Simulation summary

[DFT-PBE] yttrium scandium indium nitride YSc₂In₂N₅ (space group Cm, No. 8), ε_biax = -3% in the (001) plane, all other strains zero (remark: doubtful): hole mass (harmonic mean over directions) = 0.476 m_e, energy relative to the unstrained cell = 33.76 meV/atom
[DFT (LDA)] MnAu intermetallic (space group Pm3̄m, No. 221), [001] axis strained by +1%, remaining dimensions unchanged: density of states within about 0.4 eV of the Fermi level = 0.643 states/eV per atom, largest spin moment on one atom = 3.502 μB, energy relative to the unstrained cell = 0.680 meV/atom, uniaxial stress, positive in tension = 1.565 GPa [experiment: unstrained MnAu (phase not stated): ordered moment 4.6 μB (for Mn, neutron diffraction)]
[vdW-DF-cx] orthorhombic arsenic, +3% strain applied along the [001] axis: volume = 23.8 Å³ per atom [experiment: unstrained As (Cmce): volume 22.13 Å³/atom (diffraction)]
[SCAN] W₃Ge₂Si₄ (space group Cm, No. 8): density of states within about 0.2 eV of the Fermi level = 0.090 states/eV per atom
[DFT-PBEsol] beryllium (Be) (space group P6₃/mmc, No. 194), at 4 GPa: resistivity times mean free path, ρλ (along c) = 24.96 10⁻¹⁶ Ω m²
[PET-OMAD-S (machine-learned potential)] zinc-blende BP (space group F-43m): volume = 11.5 Å³ per atom [experiment: volume 11.68 Å³/atom (diffraction)]
[PBE+D3(BJ)] indium monotelluride (InTe) (space group C2/m, No. 12) (remark: doubtful: the gap is so narrow that the bands may be crossed or inverted): calculated smallest direct gap = 0.211 eV [experiment: InTe (tetragonal TlSe-type, I4/mcm): band gap 0.4 eV (77 K, scanning tunnelling spectroscopy)]
[DFT-PBE] SrCaTi2O6 (space group P4/mmm): volume = 12.0 Å³ per atom
[DFT-PBEsol] Cd₆S₃SeTe₂ (space group P3m1, No. 156), +1.5% strain applied along the [112̄0] axis: energy relative to the unstrained cell = 0.604 meV/atom, uniaxial stress, positive in tension = 0.573 GPa
[PBE+D3(BJ)] MgB₂I₈ (space group P3̄m1, No. 164): calculated band gap = 0.85 eV
[DFT-PBEsol] hafnium cobalt silicide HfCo₂Si (space group P4/mmm, No. 123), +0.5% strain applied along the [110] axis: mean transverse strain = -0.161 %
[WC] titanium niobium boride TiNbB₄ (space group P6/mmm, No. 191): formation energy = -0.99 eV per atom
[MS2] trichromium silicide (Cr₃Si) (space group Fm3̄m, No. 225), ε_biax = +3% in the (110) plane, all other strains zero (remark: doubtful): net magnetic moment = 0.50 μB per atom
[DFT (LDA)] CuAu-ordered InGaSb2 (space group P-4m2), +0.5% biaxial strain in the (001) plane: volume = 30.5 Å³ per atom
[DFT-PBE] silver orthoborate (Ag₃BO₃) (space group R3̄c, No. 167): formation energy = -0.89 eV per atom
[GLLB-SC] NaLiB₂O₄ (space group I4̄, No. 82), at 6 GPa: calculated smallest direct gap = 11.36 eV
[DFT-PBEsol] NiWO4 (space group P2/c), +2% uniaxial strain along [100] (remark: not the ground state): largest spin moment on one atom = 1.504 μB, energy relative to the unstrained cell = 1.946 meV/atom, uniaxial stress, positive in tension = 3.044 GPa [experiment: unstrained NiWO4 (P2/c): ordered moment 2.25 μB (single crystal, for Ni, single-crystal neutron diffraction)]
[hybrid DFT (HSE06)] chromium titanium niobium nitride CrTiNbN₃ (space group P3̄m1, No. 164): net magnetic moment = 0.37 μB per atom
[DFT-PBE] delta-hafnium nitride, at 6 GPa: volume = 11.4 Å³ per atom [experiment: HfN (Fm-3m) at ambient pressure: volume 11.53 Å³/atom (diffraction)]
[DFT-PBE] RhPtCu₆ intermetallic (space group P6̄m2, No. 187): volume = 12.9 Å³ per atom
[PBEsol+D3(BJ)] La₄O₃S₃ (space group P2/m, No. 10), at 1.5 GPa: mean electron effective mass = 0.77 electron masses
[PET-OMat-S (machine-learned potential)] Tl2CrMnCl6 (space group P4/mmm), -3% uniaxial strain along [100]: energy relative to the unstrained cell = 3.342 meV/atom, uniaxial stress, positive in tension = -1.473 GPa
[r2SCAN+rVV10] hafnium platinum selenide HfPtSe₄ (space group C2/m, No. 12), biaxial ε∥ = -2%, (100) plane: energy relative to the unstrained cell = 7.964 meV/atom, mean in-plane stress, positive in tension = -2.686 GPa
[PBE+D3(BJ)] Bi₄Te₂Se (space group R3̄m, No. 166), +1.6% strain applied along the [11̄00] axis: lowest optical phonon at the zone centre (negative if imaginary) = 30.26 cm⁻¹